Task: estimate the DFT-PBEsol result for Ge2Pb5C5 [P3m1] (at 1 GPa).
Answer: density of states within about 0.4 eV of the Fermi energy 0.321 states/eV per atom

Q: What does DFT (LDA) give for Ti₈CN₃ [C222] (pressurized to 4 GPa)?
A: The density of states within about 0.4 eV of the Fermi energy is 0.507 states/eV per atom.

Q: What does DFT-PBE give for CoPd [P3m1]?
A: The density of states within about 0.4 eV of the Fermi energy is 1.028 states/eV per atom, the spin polarization near E_F is -62.81 % and the largest on-site spin moment is 1.965 μ_B.
In the lab, Co0.5Pd0.5 (alloy, Fm-3m) shows an ordered moment of 1.97 μB (for Co, magnetic diffuse neutron scattering).

Q: What does DFT (LDA) give for PbZrSi₂Ge₄ [Pm]?
A: The density of states within about 0.4 eV of the Fermi energy is 0.403 states/eV per atom.